[DFT-r2SCAN] Sc3Pt2Al (Immm): atomic volume = 18.9 Å3/atom
[DFT-r2SCAN] MgYAgCu (F-43m, cubic): atomic volume = 19.7 Å3/atom
[PET-MAD-S 1.6 (machine-learned potential)] CuAgZnSiSTe3 (P1, triclinic): atomic volume = 25.7 Å3/atom
[HISS] BaLaPd6Au4 (Immm, orthorhombic): atomic volume = 20.1 Å3/atom
[MACE-MPA-0 (machine-learned potential)] Ga2AlP2As (P-3m1), at 3 GPa: atomic volume = 16.8 Å3/atom
[SevenNet-l3i5 (machine-learned potential)] Pb2AlTaO6 (Fm-3m, cubic), -1% biaxial strain in the (001) plane: atomic volume = 12.3 Å3/atom
[PET-OMAD-S (machine-learned potential)] rock-salt ZrC (Fm-3m, cubic), -1.5% biaxial strain in the (110) plane: atomic volume = 12.5 Å3/atom [experimental value: unstrained ZrC (Fm-3m): volume 12.98 Å³/atom (298 K, diffraction)]
[optB88-vdW] NaHgTe (C2/m): atomic volume = 32.7 Å3/atom
[r²SCAN+D3(BJ)] MgHg2ZnTe4 (Pmm2, orthorhombic): atomic volume = 32.6 Å3/atom
[DFT (LDA)] CdIn2GeN4 (I-42m, tetragonal): atomic volume = 13.8 Å3/atom
[MACE-MPA-0 (machine-learned potential)] TaNi2Al (Immm): atomic volume = 13.3 Å3/atom
[PET-OMat-S (machine-learned potential)] CoPdAg2In (P3m1): atomic volume = 18.6 Å3/atom
[rigid-ion Morse (force field)] ZrSi2O6 (P-31m): atomic volume = 9.7 Å3/atom
[DFT-r2SCAN] Ga2AlN2Sb (P3m1, trigonal): atomic volume = 16.5 Å3/atom
[DFT-PBEsol] Ga2BAlN3As (Pm): atomic volume = 11.8 Å3/atom
[PET-MAD-S 1.6 (machine-learned potential)] CdPbF6 (R-3, rhombohedral), +3% biaxial strain in the (0001) plane: atomic volume = 16.4 Å3/atom